Calculated properties

| formula | space group | system | theory | remark | highest zone-center phonon frequency [cm⁻¹] | lab value |
|---|---|---|---|---|---|---|
| Sr2AuAl | No. 160 | - | WC | without LO-TO splitting | 276 | - |
| MgCeSn | No. 139 | - | r2SCAN | without LO-TO splitting | 237 | - |
| LTO La2CuO4 | - | - | MACE-MPA-0 (machine-learned potential) | without LO-TO splitting | 593 | highest zone-centre phonon = 684 cm⁻¹ (10 K, infrared reflectance with Kramers-Kronig analysis) |
| rutile SnO2 | P42/mnm | -3.6% biaxial strain in the (100) plane | rigid-ion Morse (force field) | without LO-TO splitting | 888 | unstrained SnO2 (rutile, P42/mnm): highest zone-centre phonon = 782 cm⁻¹ (single crystal, B2g) |